Calculated properties

- pyrochlore In₂Ir₂O₇: r2SCAN average volume per atom 11.4 Å^3/atom
- trigonal Mo₂NaO₈Rb₃ (P3̄m1): r2SCAN average volume per atom 18.3 Å^3/atom
- Sm2O2S (P-3m1): r2SCAN average volume per atom 17.8 Å^3/atom; vs expt.: volume = 17.64 Å³/atom (diffraction)
- cubic Bi₁₂NbO₂₀ (I23): r2SCAN average volume per atom 16.6 Å^3/atom
- monoclinic O₄Rb₂Zn₃ (C2/c): r2SCAN average volume per atom 15.4 Å^3/atom
- ZrAl4C4 (P-3m1): r2SCAN average volume per atom 11.8 Å^3/atom
- TlCr2V3S8 (Cm): r2SCAN average volume per atom 18.5 Å^3/atom
- cubic AlO₆RuSr₂ (Fm3̄m): r2SCAN average volume per atom 11.4 Å^3/atom
- tetragonal InSe₂Tl (I4/mcm): r2SCAN+rVV10 average volume per atom 27.9 Å^3/atom; vs expt.: volume = 27.77 Å³/atom (diffraction)
- hexagonal Na₆S₄Zn (P6₃mc): r2SCAN average volume per atom 21.4 Å^3/atom
- trigonal CoCrCu₂O₄ (P3̄m1): r2SCAN+U average volume per atom 10.3 Å^3/atom
- cubic As₃BiGa₄ (P4̄3m): r2SCAN+rVV10 average volume per atom 24.6 Å^3/atom
- hexagonal CrNiP (P6̄2m): r2SCAN average volume per atom 11.9 Å^3/atom
- A-site-ordered perovskite BaLaCo2O6 (P4/mmm): r2SCAN average volume per atom 11.6 Å^3/atom
- kaliochalcite (Cu₂H₃KO₁₀S₂): r2SCAN average volume per atom 10.6 Å^3/atom
- trigonal Ba₂BrH₃ (P3̄m1): r2SCAN average volume per atom 21.9 Å^3/atom; vs expt.: volume = 21.56 Å³/atom (diffraction)